formula; space group; case; experiment; theory; remark; result
MnS2; R-3m; -; -; DFT-LDA; -; net magnetic moment 0.95 μB per atom
BeZn4Se5; I-4; -; -; PBEsol+D3(BJ); -; hole mass (harmonic mean over directions) 0.264 m_e
silica; P6₃22, #182; -; SiO2 (P42/mnm): optical gap = 8.75 eV (single crystal, 290 K, optical absorption threshold); GW (G0W0@HSE06); -; calculated smallest direct gap 9.294 eV
SrMn2NAs; Cmcm; on the lattice of CaMn2NAs; -; SevenNet-l3i5 (machine-learned potential); without LO-TO splitting; highest zone-center phonon frequency 712 cm⁻¹
ordered In₀.₃₇₅Ga₀.₃₇₅Al₀.₂₅As; R3m, #160; -; -; r2SCAN meta-GGA; -; formation energy -0.45 eV per atom
CsIBr₆; R3̄m, #166; -; -; DFT (PBEsol); -; volume 35.9 Å³ per atom
Sr₂Al₃Zn; R3̄m, #166; -; -; PBEsol+D3(BJ)+SOC; doubtful: it includes the strain energy of another functional's geometry; formation energy -0.25 eV per atom
ordered Mg₀.₅Hg₀.₅C₂N₂S₂; I4̄, #82; -; -; DFT-LDA; doubtful: it relaxed to a cell whose proportions differ from the given one's by over 8%; formation energy -0.09 eV per atom
Sn₂Si₂CGe₃; Pmm2, #25; -; -; DFT (PBEsol); -; "lattice constant a 3.829 Å; lattice constant b 3.945 Å; lattice constant c 11.22 Å; density 5.128 g/cm³; mean distance to the nearest neighbour 2.322 Å"
ordered Ga₀.₅Al₀.₅P; P3m1, #156; +1% uniaxial strain along [11-20]; -; r2SCAN meta-GGA; -; mean transverse strain -0.227 %
ordered Cs₀.₅K₀.₂₅Rb₀.₂₅CaSb; I4mm, #107; -; -; r2SCAN meta-GGA; -; formation energy -1.01 eV per atom
1T-tantalum diselenide; -; -1% uniaxial strain along [1-100]; unstrained TaSe2 (P63/mmc): volume = 21.58 Å³/atom (diffraction); rVV10; -; volume 22.6 Å³ per atom
FePbF6; Fm-3m; -; -; LDA+U; -; "density of states within about 0.2 eV of the Fermi level 0.156 states/eV per atom; spin polarisation near the Fermi level -54.10 %; largest spin moment on one atom 4.166 μB"
In₃Ga₂Tl₂P₇; R3m, #160; -; -; r2SCAN meta-GGA; -; lowest optical phonon at the zone centre (negative if imaginary) 26.61 cm⁻¹
Al₂BAs₃; I4̄m2, #119; +1.5% biaxial strain in the (001) plane, other dimensions held; -; HSE06 hybrid DFT; -; calculated band gap 1.57 eV
InGaSeTe; P3m1; -1.5% biaxial strain in the (0001) plane, other dimensions held; -; rVV10; -; "energy relative to the unstrained cell 3.636 meV/atom; mean in-plane stress, positive in tension -1.282 GPa"
spinel zinc silicate; -; -; Zn2SiO4 (willemite, R-3): band gap = 5.4 eV; HSE06 hybrid DFT; -; calculated band gap 4.58 eV
NbCo2Zn; Fm-3m; +2.4% biaxial strain in the (001) plane; -; HSE06 hybrid DFT; -; calculated band gap 0.00 eV
InAu2AsS4; P1; at 2 GPa; -; DFT (PBEsol); -; volume 20.8 Å³ per atom
CoNiGe₂Si₂; R3̄m, #166; -; -; rev-vdW-DF2; -; density of states within about 0.2 eV of the Fermi level 0.234 states/eV per atom
MgCdZnO₃; R3m, #160; -; -; HSE06 hybrid DFT; without LO-TO splitting; highest zone-center phonon frequency 590 cm⁻¹
Ba2MgF6; P-3m1; -; -; SevenNet-0+D3(BJ) (machine-learned potential); -; formation energy -3.79 eV per atom
Y₄HfRu; P4/mmm, #123; -; -; PET-MAD-S 1.6 (machine-learned potential); -; "shear modulus (Hill average) 26.61 GPa; Young's modulus (Hill average) 68.21 GPa; elastic constant C11 124.9 GPa; elastic constant C12 10.20 GPa; elastic constant C13 32.09 GPa; elastic constant C33 74.87 GPa"
Ca₂MgSbAs; Cmc2₁, #36; -; -; DFT (PBEsol); -; "transverse speed of sound in a polycrystal 2.755 km/s; elastic Debye temperature 305.3 K"
Mo4Se7S; Cm; on the lattice of Zr4Se7S; -; DFT-LDA; -; net magnetic moment 0.01 μB per atom
PbC2O4; C2/c; on the lattice of SnC2O4; -; rVV10; without LO-TO splitting; highest zone-center phonon frequency 1529 cm⁻¹
RbNa2OCl; P4/mbm; -; -; HSE06 hybrid DFT; -; volume 23.3 Å³ per atom
ordered In₀.₂₅Ga₀.₇₅P; Pm, #6; -; -; PBE0; -; volume 21.6 Å³ per atom
Ba₂LaRuO₆; R3̄, #148; +2% uniaxial strain along [11-20]; -; HSE06 hybrid DFT; not the ground state; net magnetic moment 0.30 μB per atom
TeSe₅; C2, #5; -; -; TASK; -; hole mass (harmonic mean over directions) 0.210 m_e
MgScGa₆; P4/mmm, #123; -; -; optB86b-vdW; -; volume 17.5 Å³ per atom
ordered AlP₀.₅As₀.₅; Pmc2₁, #26; +0.5% uniaxial strain along [100]; -; DFT (PBEsol); without LO-TO splitting; highest zone-center phonon frequency 422 cm⁻¹